| formula | space group | system | functional | result | observed |
|---|---|---|---|---|---|
| orthorhombic Zn6SeSTe4 | C222 | - | r2SCAN | calculated smallest direct gap 1.576 eV | - |
| tetragonal AlGa2PAs2 | I-4m2 | +1% biaxial strain parallel to (001) | PBE | energy relative to the unstrained cell 1.485 meV/atom; mean in-plane stress, positive in tension 1.106 GPa | - |
| trigonal Al5InAs6 | P3m1 | - | PBEsol | lattice constant a 4.064 Å; lattice constant c 19.92 Å; density 4.075 g/cm³; mean distance to the nearest neighbour 2.468 Å; shortest distance from In to its first shell of neighbours 2.563 Å; longest distance from In to its first shell of neighbours 2.626 Å | - |
| Cd2TeSe | P-4m2 | -1.2% biaxial strain in the (110) plane | r2SCAN | lattice constant a 4.505 Å; lattice constant c 6.248 Å; density 5.650 g/cm³; mean distance to the nearest neighbour 2.711 Å; shortest distance from Se to its first shell of neighbours 2.678 Å; longest distance from Se to its first shell of neighbours 2.678 Å | - |
| tetragonal NiCu3 | I4/mmm | uniaxial [100] strain of -2% | MEAM (force field) | energy relative to the unstrained cell 1.288 meV/atom; uniaxial stress, positive in tension -1.744 GPa | - |
| rocksalt lanthanum monosulphide | - | +1% biaxial strain parallel to (001) | PET-OMat-S (machine-learned potential) | volume 26 Å³/atom | unstrained LaS (Fm-3m): volume = 24.24 Å³/atom (diffraction) |
| tetragonal Ga6PdCe | P4/mmm | -1% biaxial strain parallel to (100) | r2SCAN | lattice constant c 7.729 Å; density 7.553 g/cm³; mean distance to the nearest neighbour 2.590 Å; shortest distance from Pd to its first shell of neighbours 2.544 Å; longest distance from Pd to its first shell of neighbours 2.567 Å; strain normal to the (100) plane 1.149 % | unstrained Ga6PdCe (layered tetragonal, P4/mmm): a = 4.345, c = 7.917 Å (single crystal X-ray diffraction) |
| tetragonal yttrium nickel borocarbide | I4/mmm | at a pressure of 15 GPa | PBEsol | density of states within about 0.2 eV of the Fermi level 0.427 states/eV per atom | - |